Calculated properties

Formula; Space group; System; Theory; Result; experiment
orthorhombic Hf3GaY2N3; Cmcm, orthorhombic; (131) surface plane; DFT-r2SCAN; E_surf 1.77 J/m2; -
trigonal SnRh3Li2; P-3m1, trigonal; (01-12) surface plane; r2SCAN+rVV10; E_surf 1.74 J/m2; -
Pt5Al3; Cmmm; -; DFT-r2SCAN; ΔEf -0.95 eV per atom; Pt5Al3 (Pbam): formation enthalpy = -704 kJ/mol (quoted from the de Boer and Pretorius compilations)
Cs2Rb6K4Na2Si4Te3F24; R-3m; -; DFT-HSE06; theoretical energy gap 2.89 eV; -
orthorhombic Be4MgSe2S3; Cmc21, orthorhombic; -; r2SCAN+rVV10; average volume per atom 16.9 Å3/atom; -
triclinic TcMo7Zn23CuN32; P1, triclinic; -; r2SCANh; average volume per atom 12.0 Å3/atom; -
tetragonal MnLi3K2O4; P42/nnm, tetragonal; -; r2SCAN+U; "largest site-resolved magnetic moment 3.12 μ_B; magnetization 0.00 T; energy gain of the FM state over the most stable alternative spin configuration -5 meV per magnetic atom"; -
cubic SnGaCo; F-43m, cubic; (331) surface plane, NSP calculation; DFT-r2SCAN; E_surf 1.19 J/m2; -
tetragonal AuRhTa2; P4/nmm, tetragonal; -; DFT-r2SCAN; B0 214 GPa; -
rhombohedral Gd2KH2S2; R-3m, rhombohedral; -; DFT-r2SCAN; "volumetric mass density 4.92 g/cm^3; E_hull (compound itself excluded from the hull) 31 meV/atom; atomisation energy per atom 4.30 eV per atom; DOS at the Fermi level 0.29 per eV per atom"; -
M-type gadolinium tantalate; -; -; HSE06, on the structure from r2SCAN, of the electrons alone, at long wavelengths; "linear birefringence 0.107; optical refractive index 2.039"; -
cubic Al4Cu3CaO12; Im-3, cubic; -; DFT-r2SCAN; average volume per atom 9.0 Å3/atom; -
tetragonal SeO2 (selenium dioxide); I4/m, tetragonal; -; r2SCAN+rVV10; average volume per atom 35.7 Å3/atom; SeO2 (P42/mbc): volume = 14.75 Å³/atom (286 K, diffraction)
orthorhombic LiMnO4 (lithium permanganate); Cmcm, orthorhombic; -; DFT-r2SCAN; B0 32 GPa; -
monoclinic Mo2Mg4O9; C2/c, monoclinic; -; r2SCAN+U; "Gibbs free energy of OH adsorption 0.60 eV; η_OER 1.51 V; reaction Gibbs energy ΔG of the OH-to-O step 0.37 eV; abs(ΔG_O* − ΔG_OH* − 1.6 eV) 1.23 eV"; -
triclinic Al2Be11Si11P24; P1, triclinic; -; LAK; ΔEf -0.45 eV per atom; -
hexagonal AlWO6H3; P63, hexagonal; -; r2SCAN+rVV10; average volume per atom 10.1 Å3/atom; -
cubic GaNiTa; F-43m, cubic; neutral V_Ni, at the Ni-rich extreme; DFT-r2SCAN; formation energy 2.87 eV; -
tetragonal BiPd12Y3; P4/mmm, tetragonal; -; DFT-r2SCAN; "volumetric mass density 10.58 g/cm^3; E_hull (compound itself excluded from the hull) 1 meV/atom; atomisation energy per atom 4.71 eV per atom; DOS at the Fermi level 0.29 per eV per atom"; -
orthorhombic GaOF; Pna21, orthorhombic; NSP calculation; r2SCAN+rVV10; average volume per atom 10.1 Å3/atom; -
tetragonal Ca2Cs7H11; I4/mmm, tetragonal; -; r2SCAN+rVV10; "shear modulus μ 9 GPa; Young modulus 23 GPa"; -
rhombohedral Sn3Sb4; R-3m, rhombohedral; -; r2SCAN+rVV10; net magnetization 0.00 μB per atom; -
cubic Pd7Se4; P-43m, cubic; -; DFT-HSE06; "volumetric mass density 8.64 g/cm^3; E_hull (compound itself excluded from the hull) 242 meV/atom"; Pd7Se4 (P21212): density = 9.39 g/cm³ (annealed at 405 C)
monoclinic NbNa2SbO6; P21/c, monoclinic; -; an optimally tuned hybrid with spin-orbit coupling; theoretical energy gap 5.00 eV; -